{"compound": "monoclinic HgZn2MgSTe3", "space_group": "Pm, monoclinic", "method": "M06-2X", "calculated smallest direct gap [eV]": 3.498}
{"compound": "monoclinic SnSi3Se8", "space_group": "C2, monoclinic", "method": "PBE0", "calculated smallest direct gap [eV]": 3.400}
{"compound": "tetragonal Sn2Si5C", "space_group": "I-4, tetragonal", "system": "+3.6% equibiaxial strain in (001), other strain components zero", "method": "HSE06", "calculated smallest direct gap [eV]": 0.757}
{"compound": "monoclinic Zr5S4Se6", "space_group": "C2/m, monoclinic", "method": "LDA", "calculated smallest direct gap [eV]": 0.518}
{"compound": "cubic SeF6", "space_group": "Im-3m, cubic", "system": "external pressure of 6 GPa", "method": "DD-r2SCANH", "calculated smallest direct gap [eV]": 11.16}
{"compound": "monoclinic HfLi2K2Te4", "space_group": "C2/m, monoclinic", "method": "AM05", "calculated smallest direct gap [eV]": 0.424}
{"compound": "C18H14N2S4", "space_group": "P21/c", "method": "DD-r2SCANH", "calculated smallest direct gap [eV]": 4.068}
{"compound": "GeSeS", "space_group": "P2/m", "system": "on the lattice of PbSeS", "method": "HSE06", "calculated smallest direct gap [eV]": 0.921}
{"compound": "K2Ba2SbBi", "space_group": "P4mm", "method": "HSE06", "calculated smallest direct gap [eV]": 1.119}
{"compound": "orthorhombic Ti4Sn3SrO12", "space_group": "Amm2, orthorhombic", "system": "external pressure of 12 GPa", "method": "evGW0@PBEsol", "calculated smallest direct gap [eV]": 2.944}
{"compound": "trigonal WSSe", "space_group": "P3m1, trigonal", "system": "(0001) biaxial strain, ε = +0.75%", "method": "optB88-vdW", "calculated smallest direct gap [eV]": 0.835, "expt.": "WSSe (alloy, P63/mmc): optical gap 1.77 eV (1 layer, micro-photoluminescence peak)"}
{"compound": "tetragonal Al4GaN5", "space_group": "I-4, tetragonal", "system": "under uniaxial strain of +1% in the [110] direction", "method": "DD-r2SCANH", "calculated smallest direct gap [eV]": 5.683}
{"compound": "tetragonal MgK2Cl2I2", "space_group": "I4/mmm, tetragonal", "system": "external pressure of 1.5 GPa", "method": "HSE06", "calculated smallest direct gap [eV]": 4.879, "shear modulus (Hill average) [GPa]": 11.60, "Young's modulus (Hill average) [GPa]": 30.29, "elastic constant C11 [GPa]": 49.24, "elastic constant C12 [GPa]": 20.57, "elastic constant C13 [GPa]": 13.27}
{"compound": "chalcopyrite MgSiAs2", "space_group": "I-42d, tetragonal", "method": "HSE06", "calculated smallest direct gap [eV]": 1.846, "median energy of the optical transitions [eV]": 5.077, "expt.": "band gap 1.83 eV"}
{"compound": "NO2", "space_group": "P-1", "system": "at 3 GPa", "method": "RS-DDH", "calculated smallest direct gap [eV]": 5.916}
{"compound": "triclinic C6H2B2Cl2O4", "space_group": "P-1, triclinic", "system": "external pressure of 1 GPa", "method": "LDA", "calculated smallest direct gap [eV]": 3.309}
{"compound": "Ge4SeTe3", "space_group": "Pmc21", "system": "-1.5% biaxial strain in the (001) plane", "method": "GW (G₀W₀@r2SCAN)", "calculated smallest direct gap [eV]": 0.520}
{"compound": "tetragonal Zn3CdSe4", "space_group": "P-4m2, tetragonal", "method": "HSE06", "calculated smallest direct gap [eV]": 2.019, "expt.": "Zn3CdSe4 (alloy, F-43m): band gap 2.46 eV (film, 15 K, photoluminescence)"}
{"compound": "orthorhombic In2SrO4", "space_group": "Ama2, orthorhombic", "system": "+1.5% equibiaxial strain in (001), other strain components zero", "method": "HSE06", "calculated smallest direct gap [eV]": 2.833, "expt.": "unstrained In2SrO4 (tunnel structure, Pnma): band gap 3.6 eV"}
{"compound": "trigonal Al3Ga5TeSe7", "space_group": "P3m1, trigonal", "system": "(0001) biaxial strain, ε = -1.5%", "method": "LC-ωPBE", "calculated smallest direct gap [eV]": 5.947}
{"compound": "triclinic C8H6N2O2S4", "space_group": "P-1, triclinic", "method": "r2SCAN+D4", "calculated smallest direct gap [eV]": 1.370}
{"compound": "monoclinic AsOF", "space_group": "P21, monoclinic", "system": "starting from the P21 structure", "method": "HSE06+D3(BJ)", "calculated smallest direct gap [eV]": 5.750}
{"compound": "Hf3TiS2Se6", "space_group": "P3m1", "method": "GLLB-SC", "calculated smallest direct gap [eV]": 0.561}
{"compound": "monoclinic NbTaLa2O8", "space_group": "P2, monoclinic", "system": "+0.75% shear, axes [100] and [010]", "method": "HSE06", "calculated smallest direct gap [eV]": 5.375, "hole mass (harmonic mean over directions) [m_e]": 1.777, "energy relative to the unstrained cell [meV/atom]": 0.139, "shear stress [GPa]": 0.431}
{"compound": "monoclinic Al4BaO7", "space_group": "C2/c, monoclinic", "method": "HSE12s", "calculated smallest direct gap [eV]": 5.739}
{"compound": "orthorhombic NbBiO4", "space_group": "Cmc21, orthorhombic", "system": "under uniaxial strain of -2% in the [010] direction", "method": "r²SCAN", "calculated smallest direct gap [eV]": 3.145, "expt.": "unstrained NbBiO4 (P-1): band gap 3.36 eV (powder, diffuse reflectance)"}
{"compound": "Ruddlesden–Popper Nb2SrLi2O7", "space_group": "I4/mmm, tetragonal", "system": "(001) biaxial strain, ε = +1%", "method": "HSE06", "calculated smallest direct gap [eV]": 3.481, "energy relative to the unstrained cell [meV/atom]": 2.402, "mean in-plane stress, positive in tension [GPa]": 3.404}
{"compound": "Au2BrI", "system": "two-dimensional (2D) nanosheet", "method": "r²SCAN", "calculated smallest direct gap [eV]": 1.084}
{"compound": "Mg2CdSn3O6", "space_group": "Cm", "method": "rev-vdW-DF2", "calculated smallest direct gap [eV]": 1.604}
{"compound": "monoclinic Ru2As3P", "space_group": "Pm, monoclinic", "system": "(001) biaxial strain, ε = +2.4%", "method": "HSE06", "calculated smallest direct gap [eV]": 1.368, "energy relative to the unstrained cell [meV/atom]": 22.87, "mean in-plane stress, positive in tension [GPa]": 9.359}
{"compound": "tetragonal Ta2Y3N5O2", "space_group": "I4/mmm, tetragonal", "system": "external pressure of 15 GPa", "method": "HSE06", "calculated smallest direct gap [eV]": 1.310}
{"compound": "rhombohedral BiTlCl6", "space_group": "R-3m, rhombohedral", "method": "evGW@r2SCAN", "calculated smallest direct gap [eV]": 3.780}